Mn2(PO4)Cl (Pna21): theory against experiment

Volume. Calculations give 14.2 Å³/atom with r2SCAN+U. Experiment gives 14.10 Å³/atom (diffraction).